## Heusler TiCo₂Al, +2% axial strain in the [001] direction
GGA-PBEsol results
magnetic moment per atom: 0.23 μB/atom
lab value: unstrained TiCo2Al (Fm-3m): net moment 0.185 μB/atom

## Sr2FeCuO4 (C2/m)
HSE results
magnetic moment per atom: 0.00 μB/atom

## Mn2CoS2O4 (Cm), +1.6% uniaxial strain along [010]
LDA results
magnetic moment per atom: 0.57 μB/atom

## Al1 Ga1 Ge2 Mn2 (Imma), AFM, alternating (110) planes
r²SCAN results
magnetic moment per atom: 0.00 μB/atom

## Cr1 Pd3 (I4/mmm), (001) in-plane biaxial strain of -2.4%
GGA-PBEsol results
magnetic moment per atom: 0.64 μB/atom

## Co2 Ni3 Pd3 (P2/m)
r²SCAN results
magnetic moment per atom: 0.89 μB/atom

## Cu1 Mo1 P2 Se6 (C2/c)
HSE results
magnetic moment per atom: 0.30 μB/atom

## Cs1 I6 Mn1 Sc1 (P312), (0001) in-plane biaxial strain of +3%
GGA-PBEsol results
magnetic moment per atom: 0.56 μB/atom

## GdPd2Si2 (I4/mmm), -1.5% uniaxial strain along [001]
HSE03 results
magnetic moment per atom: 1.41 μB/atom

## holmium digallide (Fd3̄m), with the lattice vectors of HoAl₂
GGA-PBEsol results
magnetic moment per atom: 1.18 μB/atom

## manganese(II) nitride (I4/mmm)
OFR2 results
magnetic moment per atom: 1.37 μB/atom

## Mo3 S8 V1 (P6̄m2), (0001) in-plane biaxial strain of -1.5%
HSE06+D3(BJ) results
magnetic moment per atom: 0.08 μB/atom